DFT results

We ran HSE06 on zircon VLuO$_{4}$ and found that its volume is 12.8 Å³/atom. In experiments on it, the volume is 12.80 Å³/atom (298 K, diffraction).